Formula & Symmetry & System & Method & Remark & ω$_{max}$(Γ) [1/cm] & experiment \\
\hline
ordered Mg$_{0.5}$Zn$_{0.5}$Se & P3m1, No. 156 & +1.6% (0001) biaxial strain, out-of-plane dimension fixed & DFT (PBEsol) & without LO-TO splitting & 280 & - \\
NbSe$_2$ (niobium diselenide) & - & sheet, biaxial strain ε$_∥$ = +2% & DFT (PBE) & without LO-TO splitting & 271 & - \\
CdPbTe2 & P3m1 & - & PBEsol+D3(BJ) & without LO-TO splitting & 156 & - \\
wurtzite aluminum antimonide & - & applied [1-100]–[0001] shear of +1.5% & DFT (PBEsol) & without LO-TO splitting & 319 & unstrained AlSb (F-43m): highest zone-centre phonon = 319 cm⁻¹ (infrared reststrahlen reflectivity) \\
Al$_3$AsSb$_2$ & P3m1, No. 156 & under biaxial strain of +1.5% in the (11-20) plane & PET-MAD-S 1.6+D3(BJ) (machine-learned potential) & without LO-TO splitting & 350 & - \\
Mn2SeTe & P-4m2 & on the lattice of Cd2SeTe & PET-OMat-S (machine-learned potential) & without LO-TO splitting & 161 & - \\
ordered HgTe$_{0.5}$S$_{0.5}$ & P-4m2, No. 115 & cell parameters taken from Cd$_2$TeS & PET-OMat-S (machine-learned potential) & without LO-TO splitting & 202 & - \\
Ca2ZrTiO4S2 & I4mm & - & DFT-LDA & without LO-TO splitting & 787 & - \\
Al2RuFeO6 & C2/m & - & MACE-MPA-0 (machine-learned potential) & without LO-TO splitting & 740 & - \\
cubic strontium titanate & Pm-3m, No. 221 & +2% strain applied along the [110] axis & r2SCAN+rVV10 & without LO-TO splitting & 542 & unstrained SrTiO3 (cubic perovskite, Pm-3m): highest zone-centre phonon = 546.1 cm⁻¹ (single crystal, 300 K, FTIR reflectivity) \\
Al$_2$PdAu & Fm-3m, No. 225 & - & PET-OMat-S (machine-learned potential) & without LO-TO splitting & 235 & - \\
wurtzite beryllium telluride & P6$_3$mc, No. 186 & - & DFT (PBEsol) & without LO-TO splitting & 510 & BeTe (F-43m): highest zone-centre phonon = 461 cm⁻¹ (film, Raman scattering) \\